monoclinic Cu2SnS3 by B3LYP => calculated lowest direct bandgap 0.90 eV, volumetric mass density 4.40 g cm⁻³, energy relative to competing phases -18 meV atom⁻¹; vs expt.: density 4.708 g/cm³ (monoclinic, X-ray density)
intermetallic In5Bi3(1 0 0) surface (I4/mcm) by r2SCAN+rVV10 => γ_surf 0.48 J m⁻²
double perovskite Ca2FeMoO6 by r2SCAN+U => net magnetization 0.00 μB/atom; vs expt.: net moment 0.36 μB/atom (give or take 0.1, with Fe on 4% of the Mo sites, at 5 K, by SQUID magnetometry, on a polycrystal)
Fe3Co (P4/mmm) by DFT (r2SCAN) => mean energy for a set of vacant lattice sites 2.21 eV
In2GeTe(1 0 2) surface (I-42d) by r2SCAN+rVV10 => γ_surf 0.60 J m⁻²
Y3GaO6 (Cmc21), (110) surface by HSE06, as a correction to r2SCAN+rVV10 => HSE06 ionization potential of the most stable surface 6.24 eV, HSE06 electron affinity 0.80 eV
AuAl31O48 (R3) by DFT (r2SCAN) (remark: the magnetic order is undecided) => net magnetization 0.03 μB/atom
NbRuB (niobium ruthenium boride) (Pmma) by r2SCAN+rVV10 => V/N 12.1 Å³ per atom